Computed values

At the GGA-PBE level, ScAgO2 [P3m1] shows an atomic volume of 15.8 Å^3/atom. According to r²SCAN, In2O [Pn-3m] has an atomic volume of 21.3 Å^3/atom. At the MACE-MPA-0 (machine-learned potential) level, Li2MgP [Pnma] shows an atomic volume of 16.5 Å^3/atom. According to PBE+D3(BJ), Sn2Ge2SSe7 [Cm] (uniaxial strain ε = +2% along [001]) has an atomic volume of 23.7 Å^3/atom. According to r²SCAN, TiNb4CN4 [R3m] (under 7.5 GPa) has an atomic volume of 10.4 Å^3/atom. At the GGA-PBEsol level, MgHfO3 [R3c] shows an atomic volume of 11.3 Å^3/atom. According to GGA-PBE, hafnium(IV) oxide [Pca21] (uniaxial strain ε = +1% along [100]) has an atomic volume of 11.3 Å^3/atom. As measured, unstrained HfO2 (P21/c) has a volume of 11.53 Å³/atom (diffraction). At the revPBE level, LuRbAsI [R3m] (under 4 GPa) shows an atomic volume of 32.1 Å^3/atom. According to GFN1-xTB (tight binding), ordered Hf0.25Ti0.75O2 [C2/m] (uniaxial strain ε = -1.6% along [001]) has an atomic volume of 9.6 Å^3/atom. At the PET-OMAD-S (machine-learned potential) level, In3P2As [I-4m2] shows an atomic volume of 26.3 Å^3/atom. According to MACE-MPA-0 (machine-learned potential), Al2InN3 [P-3m1] has an atomic volume of 10.0 Å^3/atom. According to r²SCAN, Nb2SrBaO6 [Fm-3m] has an atomic volume of 13.5 Å^3/atom. According to GGA-PBEsol, SnSi2 [Fm-3m] has an atomic volume of 22.6 Å^3/atom. According to SevenNet-l3i5 (machine-learned potential), Zn2CuO3 [Imm2] has an atomic volume of 12.2 Å^3/atom. At the AM05 level, LiOs2CuO6 [R32] shows an atomic volume of 10.0 Å^3/atom. At the SevenNet-l3i5 (machine-learned potential) level, In2Zn2O5 [P63/mmc] shows an atomic volume of 13.5 Å^3/atom.